Cs3KF4 (Pm-3m) | WC | hole mass (harmonic mean over directions): 1.658 m_e
B2 MgAu (Pm-3m, no. 221) | DFT (PBEsol) | bulk modulus: 94 GPa
YCu (Pm-3m) | DFT (LDA) | volume: 19.4 Å³/atom
hexagonal VB2 | PET-MAD-S 1.6 (machine-learned potential) | volume: 7.7 Å³/atom [measured: volume = 7.93 Å³/atom (295 K, diffraction)]